First-principles data

compound; symmetry; case; theory; remark; result; experiment
Co1 Fe1 Ni1 Pt1; Pmmm, No. 47; +0.8% biaxial strain parallel to (010); PBEsol; -; "longest Co bond length in the first coordination shell 2.590 angstrom; (010) out-of-plane strain -0.953 %"; -
Cd1 Pb3 Sn2 Te6; Amm2, No. 38; -2% biaxial strain parallel to (100); PBE; -; "total energy per atom referenced to zero strain 10.69 meV/atom; mean in-plane normal stress in the tension-positive convention -2.504 GPa"; -
N2 O1 Ti2; Cmc2₁, No. 36; -1% biaxial strain parallel to (100); rSCAN; -; V/N 16.2 Å³ per atom; -
Fe1 Ni1 O2; C2/m, No. 12; uniaxial [010] strain of +1%, laterally clamped; RPBE; -; magnetic moment 0.00 μ_B/atom; -
Mg4H7F; Amm2; -; PBEsol; without LO-TO splitting; highest phonon wavenumber at q = 0 (without LO–TO splitting) 1469 cm⁻¹; -
Ba1 Hf1 O6 Sr1 Zr1; P4/nmm, No. 129; -; r2SCAN; doubtful: it includes the strain energy of another functional's geometry; ΔE relative to the F4̄3m configuration 0.504 meV/atom; -
Ag1 Hg1 Na1 O2; I4mm, No. 107; external pressure of 7.5 GPa; PBEsol; -; "length of lattice vector a 3.260 angstrom; length of lattice vector c 13.12 angstrom; theoretical density 8.662 g/cc; avg. NN distance r_NN 2.116 angstrom; volumetric change -8.770 %"; -
Ba₂FeNbO₆ (BFN); Pmm2, No. 25; -; WC; -; magnetic moment 0.42 μ_B/atom; -
Bi1 Na2 Nb1 O6; R3̄, No. 148; -; MACE-MPA-0 (machine-learned potential); -; V/N 13.1 Å³ per atom; -
CaLa2TiO6; P21/c; -; PBE; doubtful; m_h* (harmonic average over directions) 3.156 m_0; -
defect stannite zinc indium selenide; I4̄2m, No. 121; -; TPSS; -; calculated E_g (direct) 1.045 eV; ZnIn2Se4 (I-42m): band gap = 1.86 eV (film, 10 K, optical absorption)
Ge1 N8 Si3 Sn2; Pm, No. 6; -3% biaxial strain parallel to (010); PBE0@PBE; -; calculated E_g (direct) 4.226 eV; -
Mg3ZnSe4; C2/m; -; MACE-MPA-0 (machine-learned potential); -; V/N 20.5 Å³ per atom; -
Ga1 In3 S1 Se3; P3m1, No. 156; external pressure of 2 GPa; r²SCAN+D3(BJ); -; V/N 26.0 Å³ per atom; -
Mg1 O2 Zn1; P3m1, No. 156; -; LDA; -; bulk modulus K 141 GPa; -
KAgO; I4/mmm; -; PBE; -; V/N 23.1 Å³ per atom; volume = 22.40 Å³/atom (diffraction)
Li2 Nb1 O6 Ta1; R3̄, No. 148; +3.6% biaxial strain parallel to (0001); PBE; -; "total energy per atom referenced to zero strain 19.03 meV/atom; mean in-plane normal stress in the tension-positive convention 7.676 GPa"; -
zinc-blende tin carbide; -; +0.8% uniaxial deformation along [110]; r2SCAN; -; calculated E_g (direct) 0.981 eV; -
TiN (titanium mononitride); -; +1% biaxial strain parallel to (110); GFN1-xTB (tight binding); -; V/N 9.3 Å³ per atom; unstrained TiN (Fm-3m): volume = 9.49 Å³/atom (diffraction)
Co1 Mn1 Ni1 Pt1; Pmmm, No. 47; -2.25% biaxial strain parallel to (100); WC; -; "N(E) within ~0.2 eV of E_F 1.085 states/eV per atom; average Fermi velocity 2.614 10⁵ m/s; spin polarization P close to the Fermi level 32.33 %; maximum local spin moment 2.770 μ_B"; -
N3 Nb1 Ti2; Immm, No. 71; +2% biaxial strain parallel to (100); PET-MAD-S 1.6 (machine-learned potential); -; V/N 10.2 Å³ per atom; -
Ag3 Sn2 Zn3; Pm, No. 6; +1% biaxial strain parallel to (010); PBEsol; -; V/N 18.5 Å³ per atom; -
Al1 Hf2 Ni2; P4/mbm, No. 127; +0.8% biaxial strain parallel to (001); PBEsol; -; calculated band gap 0.00 eV; -
ilmenite cadmium titanium oxide; R3̄, No. 148; -2% biaxial strain parallel to (0001); PBEsol; -; static ε_r 20.2; unstrained CdTiO3 (R-3): static permittivity = 20 (powder, along c, infrared reflectance)
Mg2HgSeTe2; I-4m2; -; PBEsol; -; bulk modulus K 41 GPa; -
Fe2 Gd1 Ge2; I4/mmm, No. 139; -; r2SCAN; -; "N(E) within ~0.2 eV of E_F 0.692 states/eV per atom; maximum local spin moment 6.847 μ_B"; -
Hg3 S5 Se1 Zn3; P3m1, No. 156; -; WC; -; V/N 23.3 Å³ per atom; -
SrCdAlSi2; P3m1; -; PBE; -; heat of formation -0.13 eV atom⁻¹; -
Co6PtNi; P-6m2; -; PBEsol; -; "length of lattice vector a 5.030 angstrom; length of lattice vector c 4.031 angstrom; theoretical density 11.42 g/cc; avg. NN distance r_NN 2.447 angstrom; minimum first-shell distance around Ni 2.488 angstrom; longest Ni bond length in the first coordination shell 2.516 angstrom"; -
GeSi2; Cm; +1% uniaxial strain along [100]; PBEsol; -; V/N 21.1 Å³ per atom; -
Ge1 O8 Si1 Zn4; I4̄, No. 82; +1% uniaxial deformation along [110]; HSE03; -; calculated E_g (direct) 3.903 eV; -
TiWAl2; Pmmm; -; LDA; -; "N(E) within ~0.2 eV of E_F 0.527 states/eV per atom; average Fermi velocity 4.158 10⁵ m/s"; -